At the rVV10 level, CrBN2 (P-6m2) shows a formation enthalpy of 0.06 eV/atom.
At the PET-OMat-S (machine-learned potential) level, TiNiSi4 (F222) shows a B0 of 134 GPa.
According to PBE, GeO2 (C222_1) has a formation enthalpy of -1.59 eV/atom. In the lab, GeO2 (phase not stated) shows a formation enthalpy of -580 kJ/mol, or -2.004 eV/atom (298 K).
At the GFN1-xTB (tight binding) level, V2CN (P4/mmm) (under biaxial strain of -2.4% in the (110) plane, other dimensions fixed) shows a strain-induced change in total energy of 13.99 meV/atom and an average in-plane stress (tensile positive) of -12.99 GPa.
According to MACE-MPA-0 (machine-learned potential), In2GeSiO7 (Cm) ((100) biaxial strain, ε = -0.75%) has a mean atomic volume of 12.8 Å³/atom.
According to PBEsol, Ag2GaAlS4 (I-4) ((001) biaxial strain, ε = +1.6%) has a cell parameter a of 5.731 Å, a c lattice constant of 10.22 Å, a density ρ of 4.361 g cm⁻³, a mean nearest-neighbour distance of 2.335 Å, a minimum first-shell coordination distance d_min of Ag of 2.520 Å and a longest Ag bond length in the first coordination shell of 2.523 Å.
At the PBE level, SrPbZrTiO6 (Pmm2) (remark: doubtful) shows a me* of 0.83 m₀.
At the PBEsol level, Sr2HfZrO6 (Pmna) (remark: doubtful) shows a directionally averaged hole effective mass (harmonic mean) of 2.198 m₀.
At the HSEsol level, InScO3 (C2/m) (at 10 GPa) shows a calculated electronic band gap of 4.77 eV.
According to r2SCAN, Zr2CSi (Pmmn) (at 3 GPa) has a longest C bond length in the first coordination shell of 2.568 Å and a relative change in volume ΔV/V0 of -1.918 %.
According to LDA, ZnSnO2 (P4mm) (remark: doubtful) has a me* of 0.86 m₀.
According to PBE, VNbCSi (R3m) ((0001) biaxial strain, ε = -1.5%) has a mean atomic volume of 12.8 Å³/atom.
According to LDA, MgBeO2 (P3m1) has a formation enthalpy of -2.80 eV/atom.
According to PBE, HgZn3S4 (P-4m2) (+2.4% biaxial strain in the (001) plane, other dimensions held) has a calculated electronic band gap of 1.10 eV.
At the HSE06@PBE level, ordered Ga0.75Al0.25N (Cm) ((010) biaxial strain, ε = -1%) shows a calculated direct band gap of 3.596 eV. Measurements on Ga0.75Al0.25N (alloy, P63mc) find a band gap of 3.95 eV (film, 106 nm, 300 K, spectroscopic ellipsometry).
At the PW91 level, ordered K0.5Li0.5Te (P6_3/mmc) (at 3 GPa) shows a calculated electronic band gap of 0.00 eV.
According to r2SCAN, HfZrSi2O8 (I-4m2) (at 3 GPa) has a calculated direct band gap of 5.752 eV.
According to PET-OMat-S (machine-learned potential), Co2Ni2Cu (R3m) ((0001) biaxial strain, ε = +0.75%) has a strain-induced change in total energy of 1.506 meV/atom and an average in-plane stress (tensile positive) of 2.876 GPa.
According to PBEsol, BaCaZr2O6 (Fm-3m) has a formation enthalpy of -3.32 eV/atom.
At the PBEsol+SOC level, hexagonal WC shows a calculated electronic band gap of 0.00 eV. Experimentally, WC (P-6m2) has a band gap of 0 eV (a metal, no gap).
At the PET-OMat-S (machine-learned potential) level, AgCoPdSn (Pm) shows a mean atomic volume of 16.4 Å³/atom.
According to PBEsol, InGa2AsSb2 (I-4m2) (+0.5% uniaxial strain parallel to [100]) has a mean atomic volume of 28.4 Å³/atom.
At the LDA level, Mn2AuAl (P4/mmm) shows a N(E) within ~0.4 eV of EF of 0.661 states/eV per atom and a maximum local spin moment of 3.089 Bohr magnetons.
At the SevenNet-0 (machine-learned potential) level, Co2Ni3Si10 (I4/mmm) ((001) biaxial strain, ε = -2.25%) shows a mean atomic volume of 13.1 Å³/atom.
According to LAK, B2 PdAl (Pm-3m) has a calculated electronic band gap of 0.00 eV.
According to PET-OMat-S (machine-learned potential), YAlO3 (R-3) (at 4 GPa) has a mean atomic volume of 11.3 Å³/atom. Measurements on YAlO3 (P63/mmc) at ambient pressure find a volume of 12.34 Å³/atom (diffraction).
According to LDA, InGaAlP3 (P3m1) has a mean atomic volume of 21.5 Å³/atom.
According to AM05, a two-dimensional structure of VSeTe (biaxially strained in plane by +0.5%) has a maximum local spin moment of 1.216 Bohr magnetons.
At the r2SCAN level, CrB-type SrSi (Cmcm) shows a mean atomic volume of 27.7 Å³/atom. In the lab, it shows a volume of 27.64 Å³/atom (diffraction).
According to PET-OMAD-S (machine-learned potential), SiC (P3m1) has a mean atomic volume of 10.3 Å³/atom. When SiC (R3m) is measured, the volume is 10.33 Å³/atom (diffraction).
According to SevenNet-l3i5 (machine-learned potential), Bi2FeNiO6 (R3) (+2.25% uniaxial strain parallel to [0001]) has a strain-induced change in total energy of 1.050 meV/atom and a uniaxial stress (tension positive) of 1.243 GPa.
According to optB88-vdW, Y3TaO7 (Cmcm) (at 16 GPa) has a calculated direct band gap of 3.434 eV.